First-principles data

At the PBE level, CsCuO (space group Cmcm) shows an atomic volume of 27 Å³/atom. Experiment gives it a volume of 25.60 Å³/atom (diffraction).